DFT results

When LuGaO3 in #156 (-3.6% biaxial strain in (0001), no Poisson relaxation) is calculated with DFT-PBEsol (remark: doubtful), the computed Eg is 1.98 eV.
When Cs2LiVO4 in #36 ((001)-plane biaxial strain: +2%) is calculated with PBE0, the computed Eg is 6.34 eV. When Cs2LiVO4 (Cmc21) is measured, the optical gap is 3.7 eV (at an unstated temperature, by diffuse reflectance, on a polycrystalline sample).
We ran DFT-PBEsol on CdCoF4 in Cmmm (spins ferromagnetic) (remark: doubtful: the gap is so narrow that the bands may be crossed or inverted) and found that its computed Eg is 0.10 eV.
When ordered TlGaSe0.5Te1.5 in #42 is calculated with DFT-PBEsol, the computed Eg is 0.21 eV.
We ran DFT (LDA) on zinc blende ZnS in #216 ((001)-plane biaxial strain: -2%) and found that its computed Eg is 2.14 eV. In experiments on unstrained ZnS (β, F-43m), the band gap is 3.6 eV (0 K).
We ran HSE06@PBE on GaAl5P6 in Cm and found that its computed Eg is 2.56 eV.
When rock-salt PbSe in Fm-3m (+1% biaxial strain in the (001) plane) is calculated with PBE+rVV10L, the computed Eg is 0.38 eV. Experiment gives unstrained PbSe (cubic, Fm-3m) a band gap of 0.28 eV.
We ran RPBE on YPdInO4 in I4mm (remark: doubtful: the gap is so narrow that the bands may be crossed or inverted) and found that its computed Eg is 0.06 eV.
When VCoSi in #62 ((100)-plane biaxial strain: -2%) is calculated with RPBE, the computed Eg is 0.00 eV.
We ran DFT-PBEsol on spinel CdAl2S4 and found that its computed Eg is 2.35 eV. Measurements on CdAl2S4 (I-4) find a band gap of 3.82 eV (single crystal, 295 K, transmittance and reflectance).
When ordered Sn0.25Si0.75O2 in #65 is calculated with DFT (LDA), the computed Eg is 2.86 eV.
When TaWSe4 in #187 (lattice parameters set to TaWS4 values) is calculated with DFT (LDA), the computed Eg is 0.00 eV.
We ran DFT-PBEsol on Ba2TiPbO6 in #38 and found that its computed Eg is 0.76 eV.
We ran DFT-PBEsol on LiFeSb in #129 and found that its computed Eg is 0.00 eV.
When In5AlN6 in #8 (+2.25% uniaxial deformation along [100]) is calculated with PBEsol+D3 (remark: doubtful: the gap is so narrow that the bands may be crossed or inverted), the computed Eg is 0.07 eV.
We ran HSE06@PBE on wurtzite GaAs and found that its computed Eg is 1.26 eV. Experimentally, GaAs (phase not stated) has a band gap of 1.43 eV (E0 gap).
When rock salt BaS (uniaxially strained by +2% along [001], zero transverse strain) is calculated with PW91, the computed Eg is 2.18 eV. In the lab, unstrained BaS (Fm-3m) shows a band gap of 3.88 eV.
When Pb2TiSiO6 in Fm-3m is calculated with DFT-PBEsol, the computed Eg is 1.70 eV.
We ran DFT-PBE on Ti6AlN7 in #12 (lattice parameters set to Ga6AlN7 values) and found that its computed Eg is 0.00 eV.
We ran TPSS on HfSi2N4 in #6 (-3% uniaxial deformation along [010]) and found that its computed Eg is 2.26 eV.
We ran GW (G0W0@PBE) on wurtzite AlSb in #186 (strained +3% in shear between [11-20] and [0001]) and found that its computed Eg is 1.40 eV. In the lab, unstrained AlSb (zincblende, F-43m) shows a band gap of 1.62 eV.
We ran DFT-PBE on Li2PtF6 in P42/mnm (+3% biaxial strain in the (001) plane) and found that its computed Eg is 2.23 eV.
When SnSi2O6 in #5 is calculated with PBEsol+D3(BJ), the computed Eg is 3.42 eV.
We ran PBE+U on BaPbZr2O6 in Pmm2 and found that its computed Eg is 3.23 eV.
When Zr2SiGeO8 in Pmmm is calculated with DFT-PBEsol, the computed Eg is 1.40 eV.
When kyanite (Al2SiO5) is calculated with PBE0, the computed Eg is 7.95 eV. Experiment gives Al2SiO5 (P-1) a band gap of 9.4 eV (kyanite, 300 K, normal-incidence specular reflectance).
We ran DFT-PBEsol on ordered Ge0.25Si0.75O2 in #5 (+2.4% biaxial strain in (001), no Poisson relaxation) and found that its computed Eg is 4.71 eV.
When cubic BaTiO3 in #221 is calculated with RPBE, the computed Eg is 1.69 eV. Experiment gives BaTiO3 (Pm-3m) a band gap of 3.41 eV (thermal gap from high-temperature equilibrium conductivity (above 600 C), conductivity minimum vs PO2).
We ran r2SCAN+rVV10 on AgC6 in #191 and found that its computed Eg is 0.00 eV.
We ran DFT (LDA) on a 2D sheet of NbWTe4 (strained +1% along both in-plane axes) and found that its computed Eg is 0.00 eV.
When YScTa2O8 in #3 is calculated with PBEsol0, the computed Eg is 6.49 eV.
When ordered Sn0.25Ge0.75Te in #6 ((001)-plane biaxial strain: +3%) is calculated with DFT (LDA), the computed Eg is 0.28 eV.